Calculated properties

Formula & Space group & Case & experiment & Method & Remark & Result \\
\hline
BeCdO$_{2}$ & I$\bar{4}$2d & - & - & r2SCAN meta-GGA & - & volume per atom 10.4 Å^3/atom \\
Ca2IrCuN2 & Pmmm & - & - & HSE06 hybrid DFT & - & θ$_{D}$ from elastic constants 396.3 K \\
BeCu$_{2}$Cl$_{4}$ & I$\bar{4}$2m & - & - & HSE06 hybrid DFT & - & theoretical band gap 4.04 eV \\
WMoRuPt & Pmmm & - & - & r2SCAN meta-GGA & - & volume per atom 14.9 Å^3/atom \\
Cs$_{2}$CdZnF$_{6}$ & Fm$\bar{3}$m & - & - & HSE06 hybrid DFT & - & theoretical smallest direct gap 5.693 eV \\
Cu$_{2}$In & R3m & - & Cu2In (η, P63/mmc): formation enthalpy -24 kJ/mol & r2SCAN meta-GGA & - & formation enthalpy 0.22 eV/atom \\
Rb4H4TeSSe2 & Cm, #8 & - & - & r²SCAN+D3(BJ)-ATM+SOC & - & orientationally averaged effective hole mass (harmonic average) 0.932 m0 \\
PtPdIn & C2/m & - & - & HSE06 hybrid DFT & - & theoretical band gap 0.00 eV \\
WMoSiGe$_{3}$ & Cm & - & - & rev-vdW-DF2 & - & D(E) averaged from about 0.2 eV below to about 0.2 eV above E$_{F}$ 0.190 states/eV per atom \\
Ru$_{7}$Cu & Fm$\bar{3}$m & - & - & r2SCAN meta-GGA & doubtful & D(E) averaged from about 0.2 eV below to about 0.2 eV above E$_{F}$ 1.314 states/eV per atom \\
tetradymite-type Sb$_{2}$SeTe$_{2}$ & R$\bar{3}$m & - & highest zone-centre phonon 168 cm⁻¹ (rhombohedral tetradymite-type, 300 K, polarised micro-Raman) & r²SCAN+D3(BJ) & without LO-TO splitting & highest phonon wavenumber at q = 0 (without LO–TO splitting) 185 cm^-1 \\
Mo$_{6}$Sn$_{2}$O & Fm$\bar{3}$m & - & - & DFT-LDA & - & D(E) averaged from about 0.2 eV below to about 0.2 eV above E$_{F}$ 0.808 states/eV per atom \\
Po$_{3}$SeS$_{5}$ & P1 & - & - & PET-MAD-S 1.6+D3(BJ) (machine-learned potential) & - & transverse elastic wave velocity in the polycrystal 1.475 km s⁻¹; θ$_{D}$ from elastic constants 162.7 K \\
ordered Na$_{0.8}$Li$_{0.2}$I & Immm & - & - & DD-RSH-CAM & - & theoretical smallest direct gap 5.972 eV \\
Cu3Au-type Ni$_{3}$Sn & - & (001)-plane biaxial strain: -1.5% & - & HSE06 hybrid DFT & - & D(E) averaged from about 0.2 eV below to about 0.2 eV above E$_{F}$ 0.363 states/eV per atom; mean Fermi speed 2.572 10⁵ m/s; energy difference ΔE with respect to the unstrained lattice 4.854 meV atom⁻¹; average in-plane stress (σ$_{xx}$ + σ$_{yy}$)/2 (tensile > 0) -4.237 GPa \\
Li$_{2}$CdI$_{4}$ & Cmmm & - & - & PET-OMAD-S+D3(BJ) (machine-learned potential) & - & formation enthalpy -1.24 eV/atom \\
Cd$_{6}$Se$_{2}$Te$_{3}$S & C2 & - & - & optB86b-vdW & doubtful: it includes the strain energy of another functional's geometry & formation enthalpy -0.38 eV/atom \\
LaAu & Cmcm & - & - & r²SCAN+rVV10 & - & volume per atom 27.2 Å^3/atom \\
Hf$_{2}$PtS$_{5}$Se & P3m1 & - & - & rVV10 & - & volume per atom 22.0 Å^3/atom \\
SrAg$_{2}$P$_{4}$ & I4/mmm & at the lattice parameters of SrPd$_{2}$P$_{4}$ & - & DFT-LDA & - & theoretical band gap 0.00 eV \\
NbPt$_{2}$ & Immm & (001)-plane biaxial strain: -0.8% & - & WC & - & D(E) averaged from about 0.2 eV below to about 0.2 eV above E$_{F}$ 0.526 states/eV per atom; mean Fermi speed 6.292 10⁵ m/s \\
NaAgF$_{2}$ & P2$_{1}$/m & uniaxially strained by +2% along [100] & - & r2SCAN meta-GGA & - & ε$_{s}$ 8.7 \\
Mg$_{2}$Cd$_{3}$SSe$_{4}$ & Imm2 & - & - & DFT (PBEsol) & - & CBM effective mass 0.13 m0 \\
CdZnSnSe$_{4}$ & I$\bar{4}$ & - & - & r²SCAN0 & - & theoretical band gap 2.78 eV \\